Simulation summary

Q: What does r²SCAN give for Mn3GaH (manganese gallium hydride) in P4mm, no. 99?
A: The E_f is -0.2 eV/atom.

Task: estimate the r²SCAN result for Na2Ba2SnO5 in P-4m2.
Answer: E_f -2.1 eV/atom

Task: estimate the r²SCAN result for Li2FePdO4 (lithium iron palladium oxide) in I-4m2, no. 119.
Answer: E_f -1.5 eV/atom

Task: estimate the r²SCAN result for Li2AgB2 (lithium silver boride) in P-6m2, no. 187.
Answer: E_f -0.1 eV/atom

Q: What does PBE give for CaPtSi (calcium platinum silicide) in Pnma, no. 62?
A: The E_f is -0.9 eV/atom.

Task: estimate the r²SCAN result for the Cs-Hg-Sn compound Cs2Hg3Sn2 in I2_13, no. 199.
Answer: E_f -0.2 eV/atom

Q: What does r2SCAN+rVV10 give for CsTlCd3Te4 (cesium thallium cadmium telluride) in Ima2, no. 46?
A: The E_f is -0.6 eV/atom.

Q: What does r²SCAN give for CsAgTe in P4/nmm?
A: The E_f is -0.7 eV/atom.

Task: estimate the r²SCAN result for Na2TlFe3O6 in P1.
Answer: E_f -1.6 eV/atom

Q: What does r²SCAN give for NaAgBa2O4 in P4/mmm?
A: The E_f is -1.9 eV/atom.

Q: What does r2SCAN+rVV10 give for ZnZr2N2Cl4 in Pmm2, no. 25?
A: The E_f is -1.9 eV/atom.

Q: What does r²SCAN give for K2HgPdF6 (potassium mercury palladium fluoride) in P2_1/c, no. 14?
A: The E_f is -2.1 eV/atom.

Task: estimate the r²SCAN result for Ta2ReCoP2 in Pmc21.
Answer: E_f -0.7 eV/atom

Task: estimate the r2SCAN+U result for V2SiO4 in Pnma.
Answer: E_f -2.6 eV/atom

Q: What does r2SCAN0 give for NaTaF6 (sodium tantalum fluoride) in Fm-3m, no. 225?
A: The E_f is -3.6 eV/atom.

Task: estimate the r2SCAN+rVV10 result for Mn3ReO6 (manganese rhenium oxide) in P2_1/c, no. 14.
Answer: E_f -1.9 eV/atom

Task: estimate the r2SCAN+D3 result for ordered Ga0.5Al0.5SbSe3 in Pmn2_1, no. 31.
Answer: E_f -0.5 eV/atom

Q: What does r2SCAN+U give for Zn3Fe9O16 (zinc iron oxide) in P-4m2, no. 115?
A: The E_f is -1.7 eV/atom.

Task: estimate the r²SCAN result for LiRhB (lithium rhodium boride) in P6_3/mmc, no. 194.
Answer: E_f -0.2 eV/atom

Q: What does r²SCAN give for BeGaReO6 (beryllium gallium rhenium oxide) in P2_1, no. 4?
A: The E_f is -2.0 eV/atom.

Task: estimate the r²SCAN result for the Sc-Ir-Ga compound ScIr4Ga3 in Im-3m, no. 229.
Answer: E_f -0.7 eV/atom

Task: estimate the LDA result for CaB2C6 in Fmm2, no. 42.
Answer: E_f -0.2 eV/atom

Task: estimate the r2SCAN+D4 result for BOF in Pmc2_1, no. 26.
Answer: E_f -2.7 eV/atom
Experiment gives BOF (phase not stated) a formation enthalpy of -2.826 eV/atom (298.15 K, solution calorimetry).

Task: estimate the r²SCAN result for Y3Au3Sb4 in I-43d.
Answer: E_f -0.9 eV/atom

Q: What does HSE06 give for orthorhombic LaGaO3 in Pnma?
A: The E_f is -2.8 eV/atom.

Q: What does r²SCAN give for Cs2Zn3N2S in P2_1, no. 4?
A: The E_f is -0.4 eV/atom.

Task: estimate the PBE result for CsCr3S5 (cesium chromium sulfide) in C2/m, no. 12.
Answer: E_f -0.9 eV/atom

Q: What does r²SCAN give for β-Nb2N?
A: The E_f is -1.1 eV/atom.
As measured, it has a formation enthalpy of -255.6 kJ/mol (298.15 K, combustion bomb calorimetry).

Task: estimate the HSEsol result for SrAg2Se2 (strontium silver selenide) in I4/mmm, no. 139.
Answer: E_f -1.0 eV/atom

Q: What does r²SCAN give for elpasolite (K2NaAlF6)?
A: The E_f is -3.5 eV/atom.

Task: estimate the r²SCAN result for BaYFe2O5 (barium yttrium iron oxide) in Pmma, no. 51.
Answer: E_f -2.6 eV/atom

Task: estimate the r2SCAN+rVV10 result for B2CN2 in P3m1, no. 156.
Answer: E_f -1.1 eV/atom